{"formula": "tetragonal Fe3Ni4Si", "sg": "I4/mmm", "xc": "PBEsol", "transverse speed of sound in a polycrystal [km/s]": 3.282, "elastic Debye temperature [K]": 496.1}
{"formula": "orthorhombic Mn4Fe2GaGe", "sg": "Pmmm", "xc": "PBEsol", "bulk modulus [GPa]": 199}
{"formula": "monoclinic La4PdO7", "sg": "C2/m", "case": "-1.5% uniaxial strain along [100]", "expt.": "unstrained La4PdO7 (C2/m): volume 15.51 Å³/atom (diffraction)", "xc": "r²SCAN", "volume [Å³/atom]": 15.4}
{"formula": "tetragonal BaTa4O6", "sg": "P4/mmm", "xc": "LDA", "remark": "doubtful: it includes the strain energy of another functional's geometry", "formation energy [eV/atom]": -2.82}
{"formula": "orthorhombic ReFe", "sg": "Pmma", "case": "on the lattice of MnFe", "xc": "HSE06", "calculated band gap [eV]": 0.00}
{"formula": "Sc2PSe", "sg": "Pmmn", "xc": "PBEsol", "lowest optical phonon at the zone centre (negative if imaginary) [cm⁻¹]": 95.26}
{"formula": "hexagonal SmCo3B2", "sg": "P6/mmm", "expt.": "volume 11.29 Å³/atom (diffraction)", "xc": "r²SCAN", "remark": "doubtful", "volume [Å³/atom]": 10.9}
{"formula": "monoclinic C3H8ClNO4", "sg": "P2_1/c", "case": "at 1 GPa", "expt.": "C3H8ClNO4 (P21/c) at ambient pressure: volume 9.71 Å³/atom (293 K, diffraction)", "xc": "rVV10", "volume [Å³/atom]": 8.6}
{"formula": "Sn2Si4GeC", "sg": "Pm", "case": "at 3 GPa", "xc": "r²SCAN", "density of states within about 0.2 eV of the Fermi level [states/eV per atom]": 0.083}
{"formula": "tetragonal FeIr6Cu", "sg": "P4/mmm", "case": "-2.4% uniaxial strain along [110]", "xc": "PBEsol+DMFT", "largest lasting moment of a d shell in the paramagnet [μB]": 1.089, "largest instantaneous moment of a d shell [μB]": 2.111, "mass enhancement of the quasiparticles": 1.275}
{"formula": "trigonal ZrWNbC3", "sg": "P3m1", "xc": "r²SCAN", "density of states within about 0.2 eV of the Fermi level [states/eV per atom]": 0.344}
{"formula": "H4FeO2Br2", "sg": "C2/m", "xc": "LDA+U", "volume [Å³/atom]": 12.8}